Calculated properties

* CuLaPO (R-3m): DFT (PBEsol) mean density of states in a window of roughly ±0.2 eV centred on E<sub>F</sub> 0.472 states/eV per atom
* Sr3SiSe (Imma): vdW-DF-C09 formation energy from the elements -1.03 eV/atom
* HgZn<sub>7</sub>Se<sub>7</sub>Te (P3m1): HSE06 hybrid DFT theoretical minimum vertical band gap 1.141 eV
* Ag<sub>2</sub>Pt<sub>4</sub>Se<sub>3</sub>S<sub>3</sub> (P3m1): DFT (PBEsol) atomic volume 18.9 Å3/atom
* Mg2GeO4 (P-3m1): DFT (PBEsol) G<sub>VRH</sub> 63.76 GPa, Hill Young's modulus E<sub>H</sub> 161.5 GPa, stiffness matrix element C11 173.5 GPa, stiffness matrix element C12 72.96 GPa, stiffness matrix element C13 61.92 GPa [measured: Mg2GeO4 (spinel, Fd-3m): shear modulus = 110 GPa (single crystal, 298 K)]
* CrNb<sub>2</sub>Ti<sub>2</sub>N<sub>5</sub> (R-3m), R-3m order with 29% unlike pairs: HISS maximum local spin moment 2.485 μ_B
* NdSb<sub>2</sub>O<sub>4</sub>Cl (P4/mmm): PBEsol+SOC (remark: doubtful: the average over energy may be far from the value at the Fermi level itself, and can even change the other way) mean density of states in a window of roughly ±0.2 eV centred on E<sub>F</sub> 0.690 states/eV per atom
* Al<sub>2</sub>In<sub>3</sub>P<sub>5</sub> (R3m): DFT (PBEsol) lowest zone-centre optic mode frequency (negative when imaginary) 40.84 cm-1, strong-absorption onset (α = 10 μm⁻¹) 2.405 eV, reflectivity R(λ = 589 nm) 34.14 %, RI at 589 nm 3.797, extinction coefficient at 589 nm 0.225, RI at 193 nm 1.141
* Ag<sub>3</sub>NiHf<sub>8</sub> (P4/mmm): DFT (PBEsol) mean density of states in a window of roughly ±0.4 eV centred on E<sub>F</sub> 0.556 states/eV per atom
* NiPtFeMn (Pmmm), +0.75% biaxial strain in the (001) plane: DFT (PBEsol) lattice parameter a 3.666 Å, b lattice parameter 3.689 Å, c 3.651 Å, ρ<sub>calc</sub> 12.26 g cm⁻³, mean nearest-neighbour distance 2.587 Å, minimum first-shell distance around Pt 2.587 Å
* Pd<sub>4</sub>Pt<sub>2</sub>ZrHf (P4/mmm): WC mean density of states in a window of roughly ±0.2 eV centred on E<sub>F</sub> 0.275 states/eV per atom
* WTiAs<sub>2</sub> (Pmc2<sub>1</sub>): PET-OMat-S (machine-learned potential) formation energy from the elements -0.43 eV/atom
* SnPb<sub>3</sub>Se<sub>3</sub>Te (Amm2), -2% biaxial strain in the (001) plane: WC atomic volume 28.9 Å3/atom
* Zn<sub>6</sub>MgS<sub>6</sub>Se (R3m), at 0.5 GPa: DFT (PBEsol) reciprocal of the direction-averaged inverse hole effective mass 0.417 mₑ
* InAlW<sub>2</sub>S<sub>8</sub> (Cm): r2SCAN meta-GGA formation energy from the elements -0.67 eV/atom
* Al<sub>4</sub>Ga<sub>2</sub>As<sub>3</sub>N<sub>3</sub> (P3m1): DFT (PBEsol) formation energy from the elements -0.46 eV/atom
* Pd<sub>12</sub>Mn<sub>3</sub>Mo (P4/mmm): SevenNet-0 (machine-learned potential) (remark: without LO-TO splitting) highest Γ-point phonon frequency 185 cm-1
* orthorhombic AgCNS: HSE06 hybrid DFT formation energy from the elements 0.18 eV/atom [measured: AgCNS (thiocyanate, C2/c): formation enthalpy = 21 kcal/mol (298 K)]
* C<sub>10</sub>H<sub>4</sub>N<sub>4</sub>S<sub>4</sub> (P2<sub>1</sub>/c), at 6 GPa: HSE06+D3 lattice parameter a 5.391 Å, b lattice parameter 5.566 Å, c 15.68 Å, ρ<sub>calc</sub> 2.219 g cm⁻³, mean nearest-neighbour distance 1.299 Å, minimum first-shell distance around C 1.075 Å [measured: C10H4N4S4 (P21/c): a = 5.814, b = 5.81, c = 17.366 Å (single crystal, 291 K, single-crystal X-ray diffraction, on the paper's own axes)]
* Sc<sub>5</sub>C (R-3m): MACE-MPA-0 (machine-learned potential) formation energy from the elements -0.22 eV/atom
* TaMo<sub>2</sub>VSe<sub>8</sub> (P3m1): HSEsol maximum local spin moment 1.276 μ_B
* Cd<sub>5</sub>Ru<sub>6</sub>P (Immm): PET-OMat-S (machine-learned potential) (remark: without LO-TO splitting) highest Γ-point phonon frequency 407 cm-1
* C<sub>7</sub>H<sub>8</sub>As<sub>2</sub>O<sub>2</sub> (Cc): rVV10 formation energy from the elements -0.13 eV/atom
* Al<sub>4</sub>Pt<sub>2</sub>Ti (R-3m), +1.5% biaxial strain in the (11-20) plane, other dimensions held: SevenNet-l3i5 (machine-learned potential) energy difference ΔE with respect to the unstrained lattice 6.866 meV per atom, ⟨σ<sub>∥</sub>⟩ (tension positive) 4.442 GPa
* Ag<sub>4</sub>Lu (I4/m): PET-OMAD-S (machine-learned potential) stiffness matrix element C44 61.59 GPa, Poisson's ratio (Voigt–Reuss–Hill average) 0.367, polycrystalline longitudinal sound velocity 3.341 km/s, transverse sound velocity v<sub>t</sub> of the polycrystalline aggregate 1.532 km/s, Debye temperature from elastic constants 195.0 K
* AlCuSSe (I2<sub>1</sub>2<sub>1</sub>2<sub>1</sub>), +3% biaxial strain in the (010) plane: SevenNet-l3i5 (machine-learned potential) energy difference ΔE with respect to the unstrained lattice 8.750 meV per atom, ⟨σ<sub>∥</sub>⟩ (tension positive) 2.270 GPa
* Sr3TiGeO7 (I4mm): HSE06 hybrid DFT theoretical energy band gap 3.46 eV
* Al<sub>2</sub>GaIn<sub>3</sub>As<sub>6</sub> (Cm): TPSS atomic volume 26.0 Å3/atom
* PdCo<sub>5</sub> (P4/mmm): DFT (PBEsol) net spin moment 1.42 Bohr magnetons per atom
* Hf2SnSe6 (R-3): r2SCAN+D3(BJ) atomic volume 25.8 Å3/atom
* Sn<sub>2</sub>Cu<sub>2</sub>Rb<sub>3</sub>Cs (Pm): PET-OMAD-S (machine-learned potential) lowest zone-centre optic mode frequency (negative when imaginary) 27.89 cm-1
* ZnGaSc<sub>2</sub> (Fm-3m): PET-OMat-S (machine-learned potential) atomic volume 18.8 Å3/atom